When the Zr-W-Ni compound ZrWNi [Imma] (spins alternating (110) planes) is calculated with PBE, the electronic DOS in a window of about ±0.4 eV centered on the Fermi energy is 1.232 states/eV per atom, the highest spin moment of any atom is 0.000 μB and the energy with respect to the ferromagnetically initialized state is 2.04 meV per Ni atom.
When CsNaPb2I6 [P4/mmm] is calculated with PBE (remark: doubtful: it includes the strain energy of another functional's geometry), the formation energy is -0.97 eV per atom.
We ran r2SCAN on Ga4PAs2Sb [P3m1] and found that its shear modulus (VRH average) is 42.98 GPa, its aggregate Young's modulus Y (VRH) is 106.5 GPa, its elastic modulus C11 is 129.3 GPa, its elastic modulus C12 is 43.81 GPa, its elastic modulus C13 is 27.24 GPa and its elastic modulus C33 is 156.1 GPa.
When lithium manganese vanadium oxide (Li2MnV3O8) [P6_3mc] (+3% shear strain between [1-100] and [0001]) is calculated with PBE, the highest spin moment of any atom is 3.610 μB, the energy difference ΔE with respect to the unstrained lattice is 0.568 meV per atom and the shear stress is 0.612 GPa.
When ordered BaTe0.25Se0.75 [Pm-3m] is calculated with LAK, the bulk modulus B_0 is 37 GPa.
We ran PBE on BaSrReSnO6 [P3m1] (on the lattice of BaSrMnSnO6) and found that its avg. NN distance r_NN is 2.178 Å and its mean bond length between the Re site and its 6 nearest neighbours is 2.050 Å.
When gold(I) bromide (AuBr) [I4_1/amd] (at 4 GPa) is calculated with PBE, the m_h* (harmonic average over directions) is 0.315 m_0.
We ran PBEsol on magnesium iridium oxide (MgIr2O4) [Fd-3m] (remark: doubtful) and found that its m_h* (harmonic average over directions) is 6.310 m_0.
When Sn2WSiO8 [R3m] (at 1 GPa) is calculated with PET-MAD-S 1.6 (machine-learned potential), the cell volume per atom is 25.8 Å3/atom.
We ran rigid-ion Morse (force field) on ordered Mg0.2Zn0.8O [R3m] (+2% biaxial strain in the (10-10) plane, other dimensions held) and found that its energy difference ΔE with respect to the unstrained lattice is 9.122 meV per atom and its mean in-plane normal stress in the tension-positive convention is 5.913 GPa.
We ran r2SCAN+rVV10 on cubic lead zirconate (started as Pmmm) and found that its structural energy difference relative to the I4/m form is -23.45 meV per atom.
When ScAl3O6 [P-3m1] (-2% biaxial strain in the (0001) plane) is calculated with GW (G0W0@PBE), the calculated E_g is 6.85 eV.
We ran PBE on Na2Bi2S3Se [Imm2] (+1.6% uniaxial strain along [001]) and found that its unit cell dimension a is 5.714 Å, its cell parameter along the b axis is 5.787 Å, its c-axis length is 12.14 Å, its crystal density is 5.288 g cm⁻³, its avg. NN distance r_NN is 2.842 Å and its distance from sulfur to the closest atom in its first coordination shell is 2.819 Å.
We ran revPBE on an ultrathin sheet of antimony telluride (Sb2Te3) and found that its IP is 4.98 eV.
When KO3Br [R3m] is calculated with GW (G0W0@PBE), the calculated E_g is 6.18 eV.
We ran PBEsol on the Pd-Ni compound PdNi2 [P6_3/mmc] (at 2.5 GPa) and found that its relative volume change is -1.219 %.
We ran PBE+D3(BJ) on SbI3Cl8 [P-1] (+1% uniaxial strain along [100]) and found that its min. optical phonon freq. at Γ (imag. as negative) is 36.77 1/cm.
When Ga4NAs3 [P3m1] is calculated with PBEsol, the crystal density is 5.440 g cm⁻³, the avg. NN distance r_NN is 2.260 Å, the unit cell dimension a is 3.813 Å, the c-axis length is 12.55 Å and the mean bond length between the N site and its 4 nearest neighbours is 2.174 Å.
When aluminum nitride (AlN) [F-43m] is calculated with PBE (remark: without LO-TO splitting), the ω_max(Γ) is 636 1/cm. As measured, AlN (F-43m) has a highest zone-centre phonon of 646 cm⁻¹ (film, infrared spectroscopic ellipsometry).
We ran LDA on B2NP [P-6m2] (remark: without LO-TO splitting) and found that its ω_max(Γ) is 1375 1/cm.
When Mg3ZnO4 [P4/mmm] is calculated with PBE, the bulk modulus B_0 is 154 GPa.
We ran PBE on zirconium cobalt platinum silicide (Zr4CoPt3Si4) [Pm] and found that its mean bond length between the Co site and its 4 nearest neighbours is 2.407 Å.
We ran SevenNet-0 (machine-learned potential) on ScGaN2 [P4/mmm] and found that its cell volume per atom is 10.8 Å3/atom.
We ran PBEsol on ordered MnSe0.5Te0.5 [R-3m] (on the lattice of Mn2STe) (remark: doubtful) and found that its electronic DOS in a window of about ±0.2 eV centered on the Fermi energy is 0.237 states/eV per atom.